r²SCAN+rVV10 run on calcium tellurate [Pbcn, No. 60] finished: magnetic moment = 0.00 μB per atom
HSE06 run on M'-YTaO4 [P2/c] finished: E_f = -3.40 eV per atom; vs experiment: formation enthalpy -2067 kJ/mol, or -3.571 eV/atom (M' monoclinic, powder, 298 K, oxide melt solution calorimetry with literature oxide enthalpies)
r²SCAN run on MgCd7O8 [P3m1, No. 156], (10-10) surface finished: surface energy per unit area = 0.91 J/m^2
HSE06 run on Zn2In2O5 [R3m, No. 160] finished: calculated minimum direct band gap = 2.47 eV, calculated electronic band gap Eg with SOC included = 2.46 eV, mass density = 6.29 g/cm^3, signed distance to the hull of all other phases (positive above) = 86 meV atom⁻¹; vs experiment: Zn2In2O5 (phase not stated): band gap 2.9 eV (3.6e+20 carriers per cm³)
r²SCAN run on FeCo6 [I4/mmm, No. 139] finished: cell volume per atom = 11.1 Å^3/atom
r²SCAN run on CoAlSi [P21/m] finished: mass density = 4.71 g/cm^3, signed distance to the hull of all other phases (positive above) = 67 meV atom⁻¹, E_coh = 4.69 eV per atom, electronic density of states at the Fermi level N(EF) = 0.49 per eV per atom
r²SCAN+rVV10 run on BaTaS3 [P6_3/mmc, No. 194] finished: mass density = 5.93 g/cm^3, signed distance to the hull of all other phases (positive above) = 4 meV atom⁻¹, E_coh = 5.74 eV per atom, electronic density of states at the Fermi level N(EF) = 0.22 per eV per atom; vs experiment: density 5.8 g/cm³ (hexagonal, BaVS3 type)
a fit to the RPA's screening (on r²SCAN's bands) run on PbMg8Cd7O16 [P-1, No. 2] finished: screening wavenumber = 1.41 Å⁻¹
r²SCAN run on BePt7(SO4)8 [P-1], (120) surface (remark: perhaps lowered by a distortion) finished: surface energy per unit area = 0.65 J/m^2
r²SCAN run on Th2ScGa2 [P4/mbm, No. 127], (211) surface finished: electron work function = 3.40 eV
r²SCAN run on Nb3B4 [Immm], dilute V solute finished: V solution energy E_sol = -0.99 eV, solution energy of V at the solubility limit = 0.30 eV, change in crystal volume on incorporating a single vanadium impurity = -4.2 Å3
HSE06 run on Ba7SrGa32O56 [C2] finished: calculated electronic band gap Eg with SOC included = 4.24 eV
r²SCAN run on tetrataenite (FeNi), (101) surface finished: r²SCAN adsorption energy of H = -0.63 eV, CO adsorption energy (r2SCAN) = -1.582 eV, atomic hydrogen adsorption energy minus CO adsorption energy from the r²SCAN meta-GGA = 0.95 eV
r²SCAN0 run on Y16FeW7O48 [P1] finished: calculated E_gap = 3.93 eV
r²SCAN run on Nowotny phase Nb5Si3N, (10-11) surface finished: surface energy per unit area = 2.32 J/m^2
r²SCAN+rVV10 run on Au(TeO3)Br [P-1] finished: calculated E_gap = 1.55 eV